Computed values

[evGW@r²SCAN] Ga3B2As4Sb (space group Cm), with the lattice vectors of In3B2As4Sb: calculated smallest direct gap = 0.843 eV
[HSE] H8N2ClF (space group F-43m), pressure: 7.5 GPa: calculated smallest direct gap = 8.145 eV
[DD-r²SCANH] InSeBr (space group P63mc): calculated smallest direct gap = 3.076 eV
[HSE06@PBE] cubic CsPbF3 (space group Pm-3m): calculated smallest direct gap = 3.748 eV
[GW (G0W0 from r²SCAN)] Ba2SrZr2TiO9 (space group P-3m1), with the lattice vectors of Ba2SrZr2PbO9: calculated smallest direct gap = 4.231 eV
[SCC-DFTB+LJ (tight binding)] C22H14N2 (space group P2_1/c), pressure: 2 GPa: calculated smallest direct gap = 2.493 eV
[HSE12s] Y2CI2 (space group P-3m1): calculated smallest direct gap = 1.599 eV
[B3LYP] CuAlF4 (space group P-43m), pressure: 2 GPa: calculated smallest direct gap = 2.665 eV
[HSE] BaScCuSe3 (space group Cmcm), +3% [100] uniaxial strain: calculated smallest direct gap = 1.912 eV
[HSE] SrPbO3 (space group I4/mcm), with the lattice vectors of SrRuO3: calculated smallest direct gap = 2.018 eV [measured: unstrained SrPbO3 (Pnma): band gap = 1.76 eV (optical)]
[DFT-LDA] C16H20Te2 (space group P-1): calculated smallest direct gap = 1.998 eV
[GW (G0W0 from r²SCAN)] Ga2B3N5 (space group Cm), under biaxial strain of +1.5% in the (010) plane: calculated smallest direct gap = 5.003 eV